Calculated properties

At the PET-OMAD-S (machine-learned potential) level, Nb2Si4C3Ge3 in P3m1 shows a volume of 16 Å³/atom.
At the DFT-PBEsol level, CoRuSi4 in R-3m, no. 166 (at p = 2.5 GPa) shows a volume of 13 Å³/atom.
At the DFT-r2SCAN level, CrTiP in P-62m, no. 189 (at p = 20 GPa) shows a volume of 12 Å³/atom. Experimentally, CrTiP (P-62m) at ambient pressure has a volume of 12.96 Å³/atom (diffraction).
At the DFT-PBE level, lithium bismuthate (LiBiO3) in R-3c, no. 167 shows a volume of 12 Å³/atom.
According to DFT-PBEsol, Ga3In2YSc3N9 in P31m, no. 157 (ε_[1-100] = -1%, uniaxial) has a volume of 11 Å³/atom.
At the MACE-MPA-0+D3(BJ) (machine-learned potential) level, lanthanum yttrium oxide (LaYO3) in P3m1, no. 156 shows a volume of 15 Å³/atom.
According to PET-OMAD-S (machine-learned potential), Te3MoO12 in R-3, no. 148 has a volume of 13 Å³/atom.
According to PET-OMat-S (machine-learned potential), Ga2IrMn in P4/mmm, no. 123 has a volume of 14 Å³/atom.
According to DFT-r2SCAN, Ta2S5 in C2/m, no. 12 has a volume of 30 Å³/atom.
At the SevenNet-l3i5 (machine-learned potential) level, ZnLiB2 in P-6m2, no. 187 (at p = 4 GPa) shows a volume of 10 Å³/atom.
According to DFT-r2SCAN, AlIn2YO6 in R3, no. 146 (ε_[0001] = +0.8%, uniaxial) has a volume of 12 Å³/atom.
At the DFT-PBE level, zinc-blende SiGe shows a volume of 22 Å³/atom.
At the DFT-PBEsol level, Zn5Mg3O8 in Pm, no. 6 (ε_[001] = +2%, uniaxial) shows a volume of 12 Å³/atom.
At the PBE+U level, MnIr2Ba3O9 in P63/mmc, no. 194 shows a volume of 14 Å³/atom.
At the rVV10 level, PbSnCl6 in Pmma shows a volume of 29 Å³/atom.
According to DFT-r2SCAN, InAg in C2/m, no. 12 (-1.2% equibiaxial strain in (001)) has a volume of 21 Å³/atom.